Calculated properties

At the HSE06 hybrid DFT level, V2O3F3 (#8) shows a calculated lowest direct bandgap of 2.95 eV.

At the GW (G0W0@r2SCAN) level, Sr4RhNbO8 (#65) shows a calculated lowest direct bandgap of 3.37 eV, a Z factor at the valence band edge of 0.74, a quasi-particle pole strength at the conduction band bottom of 0.76, a calculated band gap with SOC of 3.16 eV and a calculated minimum vertical band gap in the presence of SOC of 3.35 eV.

At the HSE06 hybrid DFT level, Mn6TiO12 (#2) shows a calculated lowest direct bandgap of 2.00 eV.

At the HSE06 hybrid DFT level, Na3Cr(CO3)(PO4) (#11) shows a calculated lowest direct bandgap of 3.84 eV.

At the GW (G0W0@r2SCAN) level, MgHgS2 (#160) shows a calculated lowest direct bandgap of 1.93 eV, a Z factor at the valence band edge of 0.75, a quasi-particle pole strength at the conduction band bottom of 0.79, a calculated band gap with SOC of 1.90 eV and a calculated minimum vertical band gap in the presence of SOC of 1.90 eV.

According to r2SCAN meta-GGA, Ba2CuUO6 (I4/mmm) has a calculated lowest direct bandgap of 1.33 eV and a calculated band gap with SOC of 1.16 eV.

According to HSE06 hybrid DFT, MgSc2S4 (#62) has a calculated lowest direct bandgap of 2.79 eV and a calculated band gap with SOC of 2.78 eV. When MgSc2S4 (Fd-3m) is measured, the band gap is 3.0 eV (powder, 300 K, optical).

According to HSE06 hybrid DFT, C14H28N2O6 (#2) has a calculated lowest direct bandgap of 6.84 eV and a calculated band gap with SOC of 6.81 eV.

According to GW (G0W0@r2SCAN), AgMg2AlS4 (#121) has a calculated lowest direct bandgap of 4.30 eV, a Z factor at the valence band edge of 0.78, a quasi-particle pole strength at the conduction band bottom of 0.82, a calculated band gap with SOC of 4.05 eV and a calculated minimum vertical band gap in the presence of SOC of 4.29 eV.

According to HSE06 hybrid DFT, CrN2 (#187) has a calculated lowest direct bandgap of 0.97 eV and a calculated band gap with SOC of 0.49 eV.

According to r2SCAN+rVV10, RbNpSn2Br8 (#10) has a calculated lowest direct bandgap of 1.76 eV and a calculated band gap with SOC of 1.41 eV.

At the HSE06 hybrid DFT level, LaSnTe3 (C2/m) shows a calculated lowest direct bandgap of 0.52 eV, a calculated band gap with SOC of 0.31 eV and a calculated minimum vertical band gap in the presence of SOC of 0.48 eV.

At the HSE06 hybrid DFT level, TlCoFe2Br8 (P1) shows a calculated lowest direct bandgap of 1.61 eV and a calculated band gap with SOC of 1.58 eV.

At the HSE06 hybrid DFT level, C12H12N2OS (P21) shows a calculated lowest direct bandgap of 4.03 eV and a calculated band gap with SOC of 4.03 eV.

According to HSE06 hybrid DFT, cubic antiperovskite Ca3PN has a calculated lowest direct bandgap of 1.63 eV and a calculated band gap with SOC of 1.62 eV.

At the HSE06 hybrid DFT level, Na2Y3(TeO3)4Cl3 (#15) shows a calculated lowest direct bandgap of 4.69 eV, a calculated band gap with SOC of 4.65 eV and a calculated minimum vertical band gap in the presence of SOC of 4.65 eV.